First-principles data

1. monoclinic Ca2Fe7O11 (C2/m), transition: Néel: HSE06 fit to orders Weiss temperature θ from exchange constants fitted to HSE06 spin-configuration energies -280 K
2. double perovskite Ba2LuRuO6, transition: Néel: HSE06 fit to orders Weiss temperature θ from exchange constants fitted to HSE06 spin-configuration energies -184 K
3. monoclinic KFeP2O7 (P21/c), transition: Néel: HSE06 fit to orders Weiss temperature θ from exchange constants fitted to HSE06 spin-configuration energies -42 K
4. O3-NaCrO2 (R-3m), transition: Néel: HSE06 fit to orders Weiss temperature θ from exchange constants fitted to HSE06 spin-configuration energies -152 K [measured: Curie-Weiss temperature -290 K (roughly, from the magnetic susceptibility)]
5. Ni2V4O9 (Cc), transition: Curie: HSE06 fit to orders Weiss temperature θ from exchange constants fitted to HSE06 spin-configuration energies -99 K
6. monoclinic MnSn(PO4)2 (C2/m), transition: Néel: HSE06 fit to orders Weiss temperature θ from exchange constants fitted to HSE06 spin-configuration energies -7 K
7. monoclinic MnPdO4 (P21/c), transition: Néel: HSE06 fit to orders Weiss temperature θ from exchange constants fitted to HSE06 spin-configuration energies -42 K
8. Sc7V9O24 (P1), transition: Curie: HSE06 fit to orders Weiss temperature θ from exchange constants fitted to HSE06 spin-configuration energies 6 K
9. rhombohedral CuAl2Cr3S8 (R3m), transition: Néel: HSE06 fit to orders Weiss temperature θ from exchange constants fitted to HSE06 spin-configuration energies 75 K
10. hexagonal FeInO3 (P63/mmc), transition: Néel: HSE06 fit to orders Weiss temperature θ from exchange constants fitted to HSE06 spin-configuration energies -1037 K
11. PrMnO4 (I41/amd), transition: Néel: HSE06 fit to orders Weiss temperature θ from exchange constants fitted to HSE06 spin-configuration energies -21 K